Task: estimate the HSE06+D3 result for Mg₇HgIn₈Se₁₆S₄ (space group P3m1, #156).
Answer: calculated bandgap 1.53 eV

Q: What does DFT-HSE06 give for Zn₂HfO₄ (space group P4₁22, #91)?
A: The calculated bandgap is 4.59 eV.

Task: estimate the r2SCAN+rVV10 result for BaPtGaSn₂ (space group I4mm, #107).
Answer: calculated bandgap 0.00 eV

Task: estimate the DD-r2SCANH with spin-orbit coupling result for SnSe₅ (space group C2/m, #12).
Answer: calculated bandgap 0.75 eV

Task: estimate the DFT-HSE06 result for iron trialuminide (space group P4₂/mnm, #136).
Answer: calculated bandgap 0.65 eV

Task: estimate the DFT-HSE06 result for LaMnSbO₆ (space group P312, #149).
Answer: calculated bandgap 4.34 eV

Q: What does DFT-HSE06 give for Na₂Cu₄S₃ (space group C2/m, #12)?
A: The calculated bandgap is 0.78 eV.

As measured, BaCuScS3 (Cmcm) has an optical gap of 2.06 eV (at an unstated temperature, by diffuse reflectance, on a powder).
Q: What does DFT-HSE06 give for BaCuScS₃ (space group Cmcm, #63)?
A: The calculated bandgap is 1.75 eV.

In the lab, CsGaS3 (P21/c) shows a band gap of 2.78 eV (powder, optical absorption edge).
Task: estimate the DD-r2SCANH with spin-orbit coupling result for CsGaS₃ (space group P2₁/c, #14).
Answer: calculated bandgap 4.73 eV

Task: estimate the DFT-HSE06 result for phosphorus(III) oxide (space group P2₁/m, #11).
Answer: calculated bandgap 4.82 eV

Q: What does DFT-HSE06 give for Ba₃SrO₄ (space group Pm3̄m, #221)?
A: The calculated bandgap is 3.46 eV.

Q: What does DFT-HSE06 give for Ag₂CdZn₃Ga₂S₈ (space group P1, #1)?
A: The calculated bandgap is 2.71 eV.

Q: What does DFT-r2SCAN give for praseodymium(III) phosphate (space group I4₁/amd, #141) (remark: 4f levels left out)?
A: The calculated bandgap is 6.04 eV.

Q: What does DFT-HSE06 give for Pb₅Bi₂S₈ (space group P3̄m1, #164)?
A: The calculated bandgap is 0.93 eV.

Task: estimate the DFT-HSE06 result for Ba₄BiAsO (space group I4mm, #107).
Answer: calculated bandgap 1.12 eV

Q: What does DFT-HSE06 give for CsBiSiS₄ (space group P2₁/c, #14)?
A: The calculated bandgap is 3.27 eV.

Task: estimate the DFT-r2SCAN result for Fe₂Co₄GaSi (space group R3̄m, #166).
Answer: calculated bandgap 0.00 eV

Q: What does DFT-HSE06 give for CuZn₃InS₅ (space group C222₁, #20)?
A: The calculated bandgap is 2.19 eV.

Task: estimate the DFT-HSE06 result for Cd₂₄ZnBe₇Se₃₂ (space group P4̄3m, #215).
Answer: calculated bandgap 2.06 eV

Task: estimate the an optimally tuned hybrid with spin-orbit coupling result for AgAlSnS₄ (space group I4̄, #82).
Answer: calculated bandgap 3.31 eV

Q: What does r2SCAN+rVV10 give for BaSr4O5 (space group C2/m)?
A: The calculated bandgap is 3.35 eV.

Q: What does DFT-HSE06 give for bismuth diselenide (space group C2/m, #12)?
A: The calculated bandgap is 1.28 eV.

Q: What does DFT-HSE06 give for Ti₄GaAlN₂ (space group P6̄m2, #187)?
A: The calculated bandgap is 0.00 eV.

Q: What does DFT-HSE06 give for Sr₃GaAlP₄ (space group C2, #5)?
A: The calculated bandgap is 1.92 eV.